DFT results

* NaIn$_2$Br$_3$ (space group C2/m), C2 ordering, 50% unlike pairs: EV93 (remark: doubtful) harmonic mean of the directional hole effective masses 0.730 m₀
* TlHBr2 (space group I4/mcm), +1.5% shear strain between [110] and [001]: LDA harmonic mean of the directional hole effective masses 0.629 m₀
* sodium selenate (space group Cmcm), uniaxial strain ε = +1.5% along [010]: LDA harmonic mean of the directional hole effective masses 3.106 m₀
* CaZn$_2$O$_3$ (space group I$\bar{4}$m2): PBEsol (remark: doubtful) harmonic mean of the directional hole effective masses 2.001 m₀
* C$_7$H$_5$Br$_2$NO$_2$ (space group P$\bar{1}$), at 1 GPa: r2SCAN+D3(BJ) harmonic mean of the directional hole effective masses 2.452 m₀
* C$_{17}$H$_{15}$PO$_4$ (space group P1): LDA (remark: doubtful) harmonic mean of the directional hole effective masses 2.941 m₀
* In$_3$Sc$_2$N$_5$ (space group C2/m), uniaxial strain ε = +3% along [001]: r2SCAN harmonic mean of the directional hole effective masses 0.474 m₀, strain energy per atom 11.42 meV atom⁻¹, axial stress under uniaxial loading (tensile positive) 10.31 GPa
* CaAu$_2$GeS$_2$Se$_2$ (space group C2), (100) in-plane biaxial strain of +1.2%: r2SCAN+D3(BJ) harmonic mean of the directional hole effective masses 0.599 m₀, strain energy per atom 0.942 meV atom⁻¹, direction-averaged in-plane stress σ$_{ip}$ (positive for tension) 0.538 GPa
* BeCd$_3$S$_2$Se$_2$ (space group R3m): r2SCAN harmonic mean of the directional hole effective masses 0.365 m₀
* LaFCl$_2$ (space group R3m), +1.5% axial strain along [1$\bar{1}$00] at fixed cross-section: PBEsol+D3 (remark: doubtful: it relaxed to a cell whose proportions differ from the given one's by over 8%) harmonic mean of the directional hole effective masses 0.945 m₀, strain energy per atom 1.904 meV atom⁻¹, axial stress under uniaxial loading (tensile positive) 1.818 GPa
* Rb$_2$K$_2$Ag$_2$AsP (space group P1), P1 ordering, 67% unlike pairs: r2SCAN (remark: doubtful) harmonic mean of the directional hole effective masses 2.716 m₀
* SnZrO3 (space group Amm2): vdW-DF harmonic mean of the directional hole effective masses 0.628 m₀
* C$_6$H$_2$B$_2$Cl$_2$O$_4$ (space group P$\bar{1}$), at 2 GPa: r2SCAN+D4 (remark: doubtful) harmonic mean of the directional hole effective masses 1.483 m₀
* KIn$_2$GaI$_4$ (space group P2/m): GAM (remark: doubtful) harmonic mean of the directional hole effective masses 0.420 m₀
* magnesium germanium nitride (space group Cm): PBEsol+D3 (remark: doubtful) harmonic mean of the directional hole effective masses 1.349 m₀
* C$_{10}$CdMn$_2$O$_{10}$ (space group P$\bar{1}$): r2SCAN+rVV10 harmonic mean of the directional hole effective masses 3.250 m₀
* 2H-copper(I) aluminate, (10$\bar{1}$0) in-plane biaxial strain of +1%: HSE06 (remark: doubtful) harmonic mean of the directional hole effective masses 3.308 m₀ [expt.: unstrained CuAlO2 (delafossite 3R, R-3m): hole mass = 0.9 m_e (single crystal, in the basal plane, 300 K, ARPES)]
* C$_{26}$H$_8$Br$_2$F$_{14}$N$_2$O$_4$ (space group P$\bar{1}$), at 2 GPa: HSE06+D3 (remark: doubtful) harmonic mean of the directional hole effective masses 4.533 m₀
* Rb$_2$TeCl$_4$Br$_2$ (space group I4/mmm), +1.6% axial strain along [110] at fixed cross-section: GLLB-SC harmonic mean of the directional hole effective masses 1.582 m₀
* Pb$_2$Mg$_6$Se$_7$S (space group Cm): PBEsol (remark: doubtful: it relaxed to a cell whose proportions differ from the given one's by over 8%) harmonic mean of the directional hole effective masses 0.469 m₀
* C22H12Te4 (space group P-1): r2SCAN+D3(BJ) (remark: doubtful: two programs disagree under rVV10) harmonic mean of the directional hole effective masses 2.373 m₀
* PbHfO3 (space group Amm2): PBEsol+U harmonic mean of the directional hole effective masses 0.565 m₀
* Ga4AlBN6 (space group P3m1): PBEsol harmonic mean of the directional hole effective masses 0.578 m₀
* SrPbH$_2$O$_2$ClBr (space group P3m1), uniaxial strain ε = +1.6% along [11$\bar{2}$0]: PBEsol harmonic mean of the directional hole effective masses 1.803 m₀, strain energy per atom 0.535 meV atom⁻¹, axial stress under uniaxial loading (tensile positive) 0.651 GPa